First-principles data

Q: What does r²SCAN+rVV10 give for cristobalite-type BAsO4 in I-4?
A: The net magnetization is 0.00 μB per atom.

Q: What does HSE06 give for SrPbAlNbO₆ in Imm2, orthorhombic?
A: The calculated band-gap energy is 0.16 eV.

Task: estimate the HSE06 result for Zr5F16 in P4/nnc.
Answer: calculated E_g^dir 1.85 eV and calculated density 5.13 g/cm³

Q: What does r²SCAN+rVV10 give for B3 MgSe?
A: The minimum optical phonon frequency at q = 0 is 277 cm^-1, the top of the phonon spectrum at Γ with the LO–TO correction applied is 345 cm^-1 and the average frequency of the IR-active modes is 277 cm^-1.

Task: estimate the r²SCAN+rVV10 result for Li₂AuI₃ in P4̄2m, tetragonal.
Answer: E_form -0.90 eV per atom

Task: estimate the r2SCAN result for KTlO₂ in R3̄m, rhombohedral.
Answer: atomic volume 15.7 Å3/atom

Q: What does r²SCAN, of the electrons alone give for TlGaTe₂ in I4/mcm, tetragonal?
A: The optical birefringence is 0.161 and the refr. index is 3.427.

Q: What does r2SCAN give for NaBO₂ in R3̄c, rhombohedral?
A: The energy above the convex hull of competing phases is -27 meV/atom.

Task: estimate the HSE06 result for KTlF2 in P4/mmm.
Answer: calculated E_g^dir 3.81 eV

Task: estimate the r2SCAN result for Ra₂MgPdH₆ in Fm3̄m, cubic.
Answer: maximum phonon frequency ω_max at the Gamma point (no NAC) 866 cm^-1

Task: estimate the HSE06+D3 result for Mn₃SeS₂ in I4/mmm, tetragonal.
Answer: calculated E_g^dir 2.76 eV and calculated density 4.85 g/cm³

Q: What does DD-r²SCANH with spin-orbit coupling give for CaLa₂O₃Te in C2/m, monoclinic?
A: The offset of the lowest direct gap above the band gap computed with DD-r²SCANH is 0.23 eV.

Task: estimate the r2SCAN result for Ba₃Ti₃O₆(BO₃)₂ in P31m, trigonal.
Answer: calculated Kane energy at the minimum direct band gap 0.39 eV

Task: estimate the r²SCAN+rVV10 result for Zn₇Se₅Br₄ in I4̄m2, tetragonal.
Answer: CBM effective mass 0.22 m0

Q: What does r²SCAN+rVV10 give for CaTe in P6̄m2, hexagonal (spin polarization neglected)?
A: The atomic volume is 32.7 Å3/atom.
As measured, CaTe (Fm-3m) has a volume of 31.93 Å³/atom (diffraction).

Q: What does r2SCAN give for BeO in P6₃/mmc, hexagonal?
A: The E_form is -2.85 eV per atom.
As measured, BeO (hexagonal, P63mc) has a formation enthalpy of -610.9 kJ/mol (293 K).

Q: What does HSE06 give for LiCuSnSe3 in Cm?
A: The net magnetization is 0.00 μB per atom.

Q: What does HSE06 give for LaInI4 in C2/m?
A: The calculated E_g^dir is 2.21 eV.

Task: estimate the PBE result for KBaPdH₃ in P6₃/mmc, hexagonal.
Answer: atomic volume 18.9 Å3/atom

Q: What does GW (G0W0 from r²SCAN) give for chalcopyrite MgSiAs₂?
A: The calculated band-gap energy is 2.09 eV.
Experimentally, MgSiAs2 (I-42d) has a band gap of 1.83 eV.

Task: estimate the r2SCAN result for K₂MgBeF₆ in Fm3̄m, cubic.
Answer: static ε_r 12.2

Q: What does r²SCAN+rVV10 give for Y5IrTe4 in R-3m?
A: The calculated density is 6.78 g/cm³, the energy above the convex hull of competing phases is 88 meV/atom, the atomisation energy per atom is 5.35 eV per atom and the density of states at the Fermi level is 0.38 per eV per atom.

Task: estimate the r²SCAN+D4 result for GeBr2 in P-3m1.
Answer: CBM effective mass 0.41 m0

Task: estimate the r2SCAN result for Na₂CaO in P4/nmm, tetragonal.
Answer: calculated band-gap energy 0.00 eV

Q: What does r²SCAN with independent particles and r²SCAN's gap, at long wavelengths give for Sr₃WN₄ in P4̄2₁c, tetragonal (gap: own, wavelength: 589, thickness: 500)?
A: The static refractive index in the independent-particle approximation is 2.41 and the IPA birefringence Δn(0) in the static limit is 0.054.

Q: What does r²SCAN+rVV10, from the Fermi surface give for Lu₅Ni₂Sb in I4/mcm, tetragonal?
A: The direction-averaged plasma frequency is 2.11 eV.

Task: estimate the r²SCAN with independent particles and HSE06's gap, where absorption reaches 1 per μm result for RbCu₂TaS₄ in Pma2, orthorhombic (remark: by direct transitions alone, 0.34 eV above the indirect gap).
Answer: threshold energy hν for an absorption coefficient of 1 per micron 3.43 eV

Task: estimate the r²SCAN+rVV10 result for BiBr in Cmcm, orthorhombic.
Answer: calculated density 6.80 g/cm³, energy above the convex hull of competing phases 87 meV/atom, atomisation energy per atom 2.47 eV per atom and density of states at the Fermi level 0.04 per eV per atom

Q: What does r²SCAN+rVV10 give for KBH₄ in F4̄3m, cubic?
A: The calculated density is 1.10 g/cm³, the energy above the convex hull of competing phases is 28 meV/atom and the atomisation energy per atom is 3.19 eV per atom.
In the lab, it shows a density of 1.178 g/cm³ (cubic).

Q: What does r²SCAN+D4 give for HfTi₂Se₃S₃ in R3, rhombohedral?
A: The E_form is -1.49 eV per atom.

Task: estimate the HSE06 result for Sr2ZnWO6 in I4/m.
Answer: net magnetization 0.00 μB per atom

Task: estimate the DD-r²SCANH with spin-orbit coupling result for Ca₂PbI₆ in P3̄1m, trigonal.
Answer: offset of the lowest direct gap above the band gap computed with DD-r²SCANH 0.00 eV